First-principles data

1. 3R-CuRhO₂, under biaxial strain of +3.6% in the (0001) plane, other dimensions fixed: PBE lowest zone-centre optic mode frequency (negative when imaginary) 134.1 cm⁻¹
2. SnGeSi₂O₈ in Cmmm: PET-MAD-S 1.6+D3(BJ) (machine-learned potential) mean atomic volume 9.1 Å³ per atom
3. Ca₂SnO₄ in Pbam, -0.5% axial strain in the [001] direction: PBE largest Sn–ligand distance in the first coordination shell 2.167 Å, mean strain normal to the load axis 0.132 %
4. Cu2PbGeS4 in I-4, -1.2% biaxial strain in the (001) plane: r2SCAN lowest zone-centre optic mode frequency (negative when imaginary) 37.68 cm⁻¹
5. In₂Al₄AsPSb₄ in P3m1, [11̄00], [112̄0] shear strain component = +1.12%: r2SCAN (remark: doubtful: it includes the strain energy of another functional's geometry) elastic strain energy 0.236 meV/atom
6. InAu₃Se₂ in Pmma: PBEsol computed band gap 0.00 eV
7. Sc₂Se₂Te, sheet: LDA ⟨dNN⟩ 2.656 Å, height difference Δz between the highest and lowest atoms 6.395 Å, lattice constant a 3.899 Å, avg. NN distance at the Sc site (6 neighbors) 2.776 Å
8. ordered Hg₀.₂₅Zn₀.₇₅S in P4̄m2, +1.2% (001) biaxial strain: PBEsol elastic strain energy 1.385 meV/atom, average in-plane normal stress (+ tensile, − compressive) 0.891 GPa
9. Pb₂CuTeO₆ in I4/m, -1% (001) biaxial strain: PBEsol maximum spin magnetic moment on a single atom 0.583 μ_B, elastic strain energy 1.650 meV/atom, average in-plane normal stress (+ tensile, − compressive) -2.103 GPa
10. Fe₃Pd in Cmmm, P = 3 GPa: LAK magnetization M 2.20 Bohr magnetons per atom
11. GaAlBN₃ in Cmcm: rev-vdW-DF2 mean atomic volume 10.1 Å³ per atom
12. RbCaHfNbO₆ in F4̄3m, in the KCaHfNbO₆ lattice: PBEsol average electron effective mass 0.49 m0
13. ZrO₂ in P4₂/nmc: HSE06@PBE computed band gap 6.10 eV; vs measured: band gap 5.8 eV (tetragonal)
14. Sr2HfTiO6 in I4/m: PBEsol (remark: doubtful) directionally averaged hole effective mass (harmonic mean) 1.783 m0
15. TiFe in Pm3̄m: r2SCAN enthalpy of formation -0.24 eV/atom; vs measured: formation enthalpy -45 kJ/mol, or -0.2332 eV/atom (298 K, solution calorimetry in liquid Al)
16. MoS2, sheet, +1% biaxial strain in its plane: non-SCC DFTB+LJ (tight binding) lowest zone-centre optic mode frequency (negative when imaginary) 480.7 cm⁻¹
17. NbMoN₂ in P3̄m1: PBE DOS within ~0.4 eV of EF 0.422 states/eV per atom
18. ordered GaP₀.₈As₀.₂ in Imm2: GFN1-xTB (tight binding) GH 37.43 GPa, modulus of elasticity (Hill average) 94.55 GPa, polycrystalline Poisson's ratio ν (Hill average) 0.263, Vickers hardness predicted by an empirical model 5.651 GPa, isotropic aggregate VP 5.399 km/s, S-wave velocity of the polycrystalline material 3.061 km/s
19. TiMo₃C₄ in P3m1: LDA DOS within ~0.2 eV of EF 0.484 states/eV per atom
20. MgZn4S5 in R3m, -1.2% uniaxial strain along [11-20]: r2SCAN lattice constant a 3.845 Å, lattice constant c 47.33 Å, crystal density 3.698 g cm⁻³, ⟨dNN⟩ 2.340 Å, shortest Zn nearest-neighbour distance 2.330 Å, largest Zn–ligand distance in the first coordination shell 2.350 Å
21. PbSe in P6₃/mmc: LAK (remark: doubtful: it includes the strain energy of another functional's geometry) relative energy vs. the Cmcm polymorph 6.15 meV/atom
22. ScInAlN3 in Cc: HSEsol computed band gap 3.39 eV
23. Ag₂Cu₃NiSn₂ in R3m, P = 3 GPa: AM05 DOS within ~0.2 eV of EF 0.337 states/eV per atom
24. Nb2CO in P-6m2, +4.5% shear strain between [11-20] and [1-100]: CHGNet 0.3.0 (machine-learned potential) elastic strain energy 3.543 meV/atom, shear stress 1.973 GPa
25. TiTaO₄ in P4̄m2: PBEsol DOS within ~0.2 eV of EF 0.744 states/eV per atom, spin polarization ratio near the Fermi energy 84.00 %, maximum spin magnetic moment on a single atom 0.603 μ_B
26. Zr₄Al₂CO in P3̄m1, in the Ti₄Al₂CO lattice: SCAN DOS at the Fermi level 0.471 states/eV per atom
27. WMoS3Se in P3m1, -1.2% uniaxial strain along [0001]: PBE+D3(BJ) elastic strain energy 0.677 meV/atom, uniaxial stress σ (positive in tension) -0.867 GPa
28. TlCl in F4̄3m: revPBE directionally averaged hole effective mass (harmonic mean) 1.788 m0; vs measured: TlCl (Pm-3m): hole mass 0.98 m_e (along perpendicular to [100], polaron mass, X point, perpendicular to 100, cyclotron resonance)
29. Si in C2/m, +2.4% axial strain in the [100] direction: PBEsol lowest zone-centre optic mode frequency (negative when imaginary) 68.45 cm⁻¹
30. In₃Ga₂P₄As in R3m: PET-MAD-S 1.6 (machine-learned potential) mean atomic volume 24.0 Å³ per atom
31. TiNbCrN₃ in Imm2: PBE crystal density 6.642 g cm⁻³, ⟨dNN⟩ 2.092 Å, lattice constant a 3.019 Å, unit-cell parameter b 4.296 Å, lattice constant c 9.053 Å, avg. NN distance at the Cr site (6 neighbors) 2.112 Å
32. β-quartz SiO₂, -1.2% (101̄0) biaxial strain: optB88-vdW mean atomic volume 13.9 Å³ per atom; vs measured: unstrained SiO2 (P6222): volume 13.23 Å³/atom (diffraction)